{"formula": "C12H16Cl4N2O6Pt", "sg": "P-1", "xc": "HSE06 hybrid DFT", "computed smallest direct band-gap energy Eg,dir [eV]": 2.63, "computed fundamental gap including spin–orbit effects [eV]": 2.33, "computed minimum direct band gap with spin-orbit coupling [eV]": 2.35}
{"formula": "C18H13N3O3", "sg": "P-1", "xc": "HSE06 hybrid DFT", "computed smallest direct band-gap energy Eg,dir [eV]": 1.83, "computed fundamental gap including spin–orbit effects [eV]": 1.83}
{"formula": "Rb3K(CO3)2", "sg": "P-3m1", "xc": "HSE06 hybrid DFT", "computed smallest direct band-gap energy Eg,dir [eV]": 5.14, "computed fundamental gap including spin–orbit effects [eV]": 5.14}
{"formula": "KTlSrCl6", "sg": "P-31c", "xc": "r2SCAN+rVV10", "computed smallest direct band-gap energy Eg,dir [eV]": 3.03, "computed fundamental gap including spin–orbit effects [eV]": 3.02}
{"formula": "YbAl3CmO7", "sg": "Cmm2", "xc": "HSE06 hybrid DFT", "computed smallest direct band-gap energy Eg,dir [eV]": 1.15}
{"formula": "olivine MgCoSiO4", "xc": "HSE06 hybrid DFT", "computed smallest direct band-gap energy Eg,dir [eV]": 4.53}
{"formula": "Ac2ClF5", "sg": "Immm", "xc": "HSE06 hybrid DFT", "computed smallest direct band-gap energy Eg,dir [eV]": 7.44, "computed fundamental gap including spin–orbit effects [eV]": 7.42, "computed minimum direct band gap with spin-orbit coupling [eV]": 7.42}
{"formula": "fergusonite erbium tantalate", "sg": "C2/c", "xc": "HSE06 hybrid DFT", "remark": "4f levels left out", "computed smallest direct band-gap energy Eg,dir [eV]": 5.91, "computed fundamental gap including spin–orbit effects [eV]": 5.71, "computed minimum direct band gap with spin-orbit coupling [eV]": 5.87}
{"formula": "BaSm2CoO5", "sg": "Immm", "xc": "r2SCAN+U", "remark": "4f levels left out", "computed smallest direct band-gap energy Eg,dir [eV]": 2.28}
{"formula": "Ba4AmO5", "sg": "I4", "xc": "HSE06 hybrid DFT", "computed smallest direct band-gap energy Eg,dir [eV]": 0.39}
{"formula": "Bi3NbO7", "sg": "P-1", "xc": "GW (G0W0@r2SCAN)", "computed smallest direct band-gap energy Eg,dir [eV]": 3.96, "quasi-particle pole strength at the valence band top": 0.76, "Z(CBM)": 0.79, "computed fundamental gap including spin–orbit effects [eV]": 3.38, "computed minimum direct band gap with spin-orbit coupling [eV]": 3.63}
{"formula": "rocksalt germanium monosulfide", "sg": "Fm-3m", "xc": "HSE06 hybrid DFT", "computed smallest direct band-gap energy Eg,dir [eV]": 0.08, "computed fundamental gap including spin–orbit effects [eV]": 0.06, "computed minimum direct band gap with spin-orbit coupling [eV]": 0.06, "measured": "GeS (Pnma): smallest direct gap = 1.7 eV (single crystal, 20 K, photoreflectance); GeS (phase not stated): band gap = 1.65 eV (direct)"}
{"formula": "GeTe2", "sg": "Fdd2", "xc": "HSE06 hybrid DFT", "computed smallest direct band-gap energy Eg,dir [eV]": 1.28, "computed fundamental gap including spin–orbit effects [eV]": 1.04, "computed minimum direct band gap with spin-orbit coupling [eV]": 1.04, "measured": "GeTe2 (phase not stated): optical gap = 0.82 eV (film, annealed at 100 °C, partly crystallised, Tauc plot)"}
{"formula": "PbScO(AsO4)", "sg": "C2/c", "xc": "HSE06 hybrid DFT", "computed smallest direct band-gap energy Eg,dir [eV]": 4.78, "computed fundamental gap including spin–orbit effects [eV]": 4.36, "computed minimum direct band gap with spin-orbit coupling [eV]": 4.56}
{"formula": "Dy2ErIn3Te6", "sg": "C2/m", "xc": "HSE06 hybrid DFT", "remark": "4f levels left out", "computed smallest direct band-gap energy Eg,dir [eV]": 0.87}
{"formula": "RbLaSiS4", "sg": "Pnma", "xc": "HSE06 hybrid DFT", "computed smallest direct band-gap energy Eg,dir [eV]": 3.74, "computed fundamental gap including spin–orbit effects [eV]": 3.68}
{"formula": "PbTiO4", "sg": "I41md", "xc": "GW (G0W0@r2SCAN)", "computed smallest direct band-gap energy Eg,dir [eV]": 2.32, "quasi-particle pole strength at the valence band top": 0.71, "Z(CBM)": 0.78, "computed fundamental gap including spin–orbit effects [eV]": 2.35, "computed minimum direct band gap with spin-orbit coupling [eV]": 2.35}
{"formula": "RbPmMo2O8", "sg": "P-3m1", "xc": "HSE06 hybrid DFT", "remark": "4f levels left out", "computed smallest direct band-gap energy Eg,dir [eV]": 5.58}
{"formula": "CsAgFeCl6", "sg": "C2", "xc": "HSE06 hybrid DFT", "computed smallest direct band-gap energy Eg,dir [eV]": 1.62}
{"formula": "Ba2InNpO6", "sg": "Fm-3m", "xc": "HSE06 hybrid DFT", "computed smallest direct band-gap energy Eg,dir [eV]": 3.12}
{"formula": "HgNpGe2O8", "sg": "C2/m", "xc": "r2SCAN meta-GGA", "computed smallest direct band-gap energy Eg,dir [eV]": 1.78, "computed fundamental gap including spin–orbit effects [eV]": 1.65}
{"formula": "Cs3KAu2H6", "sg": "P-3m1", "xc": "HSE06 hybrid DFT", "computed smallest direct band-gap energy Eg,dir [eV]": 3.13, "computed fundamental gap including spin–orbit effects [eV]": 2.82, "computed minimum direct band gap with spin-orbit coupling [eV]": 3.12}
{"formula": "As2Se2S", "sg": "R-3m", "xc": "HSE06 hybrid DFT", "computed smallest direct band-gap energy Eg,dir [eV]": 0.86, "computed fundamental gap including spin–orbit effects [eV]": 0.79, "measured": "As2Se2S (amorphous): optical gap = 1.62 eV (298 K, photon energy where absorption coefficient is about 8 cm-1, optical transmission)"}
{"formula": "rooseveltite (bismuth arsenate)", "xc": "GW (G0W0@r2SCAN)", "computed smallest direct band-gap energy Eg,dir [eV]": 5.53, "quasi-particle pole strength at the valence band top": 0.77, "Z(CBM)": 0.83, "computed fundamental gap including spin–orbit effects [eV]": 4.90, "computed minimum direct band gap with spin-orbit coupling [eV]": 5.03}